Simulation summary

formula, space group, system, theory, remark, result, experiment
HfZr3C4, Pm-3m, -, rSCAN, -, mean density of states in a window of roughly ±0.2 eV centred on EF 0.124 states/eV per atom, -
orthorhombic AsLa₂Se, #59, -, DFT (PBEsol), -, "mean density of states in a window of roughly ±0.2 eV centred on EF 0.371 states/eV per atom; shear modulus (VRH average) 41.09 GPa; Young's modulus (Voigt–Reuss–Hill average) 104.1 GPa; isotropic Poisson ratio (VRH) 0.267; aggregate compressional wave velocity VP 4.489 km s⁻¹; speed of sound (shear waves, polycrystal) 2.530 km s⁻¹", -
In2S2Te, R3m, -, DFT-LDA, -, formation energy from the elements -0.46 eV/atom, -
cubic LuNa₃O₃, #221, -, DFT (PBEsol), -, atomic volume 13.7 A^3/atom, -
triclinic Ca₂Ge₃O₁₀Si, #2, -, r²SCAN+rVV10, -, formation energy from the elements -2.53 eV/atom, -
KNaBa2Br6, R3, -, rev-vdW-DF2, -, computed bandgap energy 4.26 eV, -
Ga3PBi2, P3m1, -, r2SCAN meta-GGA, -, mean density of states in a window of roughly ±0.2 eV centred on EF 0.099 states/eV per atom, -
rhombohedral Cl₆HgNa₂Pb, #146, uniaxially strained by +1.5% along [11̄00], DFT (PBEsol), -, E(ε) − E(0) 0.342 meV per atom; uniaxial stress σ (positive in tension) 0.274 GPa, -
quaternary Heusler CoMnNiSn, -, biaxially strained by +1% in the (001) plane, DFT (PBEsol), -, total magnetic moment per atom 1.19 Bohr magnetons per atom, "unstrained CoMnNiSn (F-43m): saturation moment per atom = 1.2 μB (5 K, magnetisation isotherm to 50 kOe)"
Re7Os, P-6m2, -, r2SCAN meta-GGA, -, ρ 21.22 g/cm³; ⟨dNN⟩ 2.728 Å; cell length a 5.517 Å; cell parameter along the c axis 4.434 Å; mean Re–neighbor distance (12 nearest neighbors) 2.744 Å; mean Os–neighbor distance (12 nearest neighbors) 2.744 Å, -
triclinic BiO₄Sb, #1, -, DFT (PBEsol), doubtful: two programs disagree under PBEsol, hole effective mass mh* harmonically averaged over directions 3.397 m_e, -
cubic S₃SeSr₄, #221, -, DFT (PBEsol), -, formation energy from the elements -2.17 eV/atom, -
monoclinic At₂Br₃Cl₃Fr₃I, #8, -, PET-MAD-S 1.6+D3(BJ) (machine-learned potential), -, atomic volume 38.2 A^3/atom, -
cubic InNi₂Ti, #225, -, DFT (PBEsol), -, computed bandgap energy 0.00 eV, -
orthorhombic CuS₃Sr₂, #71, -, r2SCAN meta-GGA, -, computed bandgap energy 0.00 eV, -
wurtzite InSb, -, "+5.4% shear, axes [11̄00] and [0001]", rev-vdW-DF2, without LO-TO splitting, highest optical phonon frequency at Γ 169 cm⁻¹, "unstrained InSb (zincblende, F-43m): highest zone-centre phonon = 179.6 cm⁻¹ (300 K, polarized micro-Raman)"